Computed values

We ran MACE-MPA-0 (machine-learned potential) on Co7Mo3Nb3 [R3m] (-2% [0001] uniaxial strain) and found that its total energy per atom referenced to zero strain is 4.565 meV/atom and its axial stress under uniaxial loading (tensile positive) is -5.597 GPa.

We ran SCAN on AlCd3 [P-6m2] (remark: doubtful) and found that its N(E) within ~0.2 eV of E_F is 0.337 states/eV per atom and its mean carrier speed at the Fermi energy is 9.193 10⁵ m/s.

We ran GFN1-xTB (tight binding) on SC16 gallium monoarsenide [Pa-3] and found that its G_VRH is 32.26 GPa, its Young's modulus E in the Hill approximation is 80.55 GPa, its elastic stiffness coefficient c11 is 98.26 GPa, its elastic stiffness coefficient c12 is 30.94 GPa, its elastic stiffness coefficient c44 is 31.35 GPa and its Poisson's ratio from the Hill-averaged bulk and shear moduli is 0.248. When GaAs (F-43m) is measured, the shear modulus is 46.6 GPa, the Young's modulus is 123 GPa and the Poisson's ratio is 0.24.

When SrSnO3 (strontium tin oxide) [P63mc] is calculated with PBE, the orientationally averaged effective hole mass (harmonic average) is 2.241 m₀.

When Sn2Si4CGe5 [P3m1] is calculated with PBEsol (remark: doubtful: it includes the strain energy of another functional's geometry), the formation energy from the elements is 0.30 eV atom⁻¹.

We ran rev-vdW-DF2 on BiMnS3 [C2/m] and found that its volume is 21.6 Å³ per atom.

When α-nickel sulphide is calculated with LAK, the N(E) within ~0.2 eV of E_F is 0.621 states/eV per atom and the mean carrier speed at the Fermi energy is 3.463 10⁵ m/s.

When NiCoGeSi [Pmm2] (-2.25% [100] uniaxial strain) is calculated with PBEsol, the magnetization M is 0.10 μB per atom.

When L12 Ga3Lu is calculated with rev-vdW-DF2, the N(E) within ~0.2 eV of E_F is 0.376 states/eV per atom, the mean carrier speed at the Fermi energy is 8.022 10⁵ m/s, the G_VRH is 39.08 GPa, the Young's modulus E in the Hill approximation is 99.08 GPa, the elastic stiffness coefficient c11 is 122.1 GPa and the elastic stiffness coefficient c12 is 45.60 GPa.

When PbCa3Se [Pm-3m] (under 1 GPa) is calculated with rSCAN (remark: doubtful: differences from other cells or methods may come from unequal k-meshes, smearings or other settings), the bulk modulus B_0 is 36 GPa.

When PtSn3Se8 [P-3m1] (+1.6% biaxial strain parallel to (0001)) is calculated with rev-vdW-DF2, the volume is 24.9 Å³ per atom.

We ran PBE on CdBe3S2Se2 [R3m] (lattice parameters set to Be3ZnS2Se2 values) and found that its theoretical electronic band gap is 1.04 eV.

When spinel cadmium thiochromite (FM state) is calculated with PBEsol, the volume is 18.7 Å³ per atom. In experiments on CdCr2S4 (Fd-3m), the volume is 19.05 Å³/atom (diffraction).

When Sr3AsSb [Pm-3m] (at 0.5 GPa) is calculated with PBEsol+D3(BJ) (remark: doubtful: the gap is so narrow that the bands may be inverted), the orientationally averaged effective hole mass (harmonic average) is 0.070 m₀.

We ran revTPSS on LiNaS2 [P63/mmc] and found that its electron effective mass m* is 0.41 m₀.

When CoPd3Ni2 [Amm2] (+3% biaxial strain in the (001) plane, other dimensions held) is calculated with PBE, the N(E) within ~0.2 eV of E_F is 1.626 states/eV per atom, the spin polarisation near the Fermi level is -81.11 %, the largest on-site spin moment is 2.072 Bohr magnetons, the total energy per atom referenced to zero strain is 27.17 meV/atom and the average in-plane stress (σ_xx + σ_yy)/2 (tensile > 0) is 10.14 GPa.

We ran PBE on ZrSi5C6 [R3] and found that its formation energy from the elements is -0.16 eV atom⁻¹.

When NiCdNaF6 [P-31c] is calculated with PBE+U, the magnetization M is 0.00 μB per atom.

We ran PBE0@PBE on Pb4S2SeTe [Pm] (+1.5% biaxial strain parallel to (100)) and found that its theoretical direct band gap is 1.454 eV.

We ran PBEsol on Mg4PbSeTe4 [R3m] and found that its electron effective mass m* is 0.65 m₀.

We ran PBEsol on GeSi13 [Cm] (-3% biaxial strain in the (001) plane) and found that its volume is 19.4 Å³ per atom.

We ran PBE on CoAgInSb [Pmn21] and found that its N(E) within ~0.2 eV of E_F is 0.583 states/eV per atom, its spin polarisation near the Fermi level is -16.57 % and its largest on-site spin moment is 0.611 Bohr magnetons.

When InScAl2S6 [Cm] is calculated with MACE-MPA-0+D3(BJ) (machine-learned potential), the volume is 20.4 Å³ per atom.

When Na4TeO5 [P-1] (+3.6% biaxial strain in the (001) plane) is calculated with HSE06@PBE, the theoretical direct band gap is 3.780 eV.

We ran PBEsol on In6P5As [Cm] and found that its theoretical electronic band gap is 0.37 eV.

We ran PBE on CdSiCS [P3m1] (-1.5% uniaxial strain along [0001]) and found that its electron effective mass m* is 0.32 m₀.

We ran PBEsol on MgPbS2 [P3m1] and found that its formation energy from the elements is -0.96 eV atom⁻¹.

We ran LDA on ZrTiV2Si4 [Pmm2] and found that its N(E) within ~0.2 eV of E_F is 0.601 states/eV per atom.

We ran PET-OMat-S (machine-learned potential) on Pb4SeS3 [Pm-3m] and found that its volume is 27.9 Å³ per atom.

When NaIO2Cl2 [Cmcm] is calculated with LAK (remark: doubtful), the electron effective mass m* is 0.97 m₀.

We ran Stillinger-Weber (force field) on Zn5S2Te3 [R3m] (-2.25% uniaxial deformation along [1-100], cell otherwise fixed) and found that its total energy per atom referenced to zero strain is 6.977 meV/atom and its axial stress under uniaxial loading (tensile positive) is -4.138 GPa.

When LaBiTi2O6 [P4/mmm] (at 12 GPa) is calculated with PBEsol, the N(E) within ~0.2 eV of E_F is 0.549 states/eV per atom.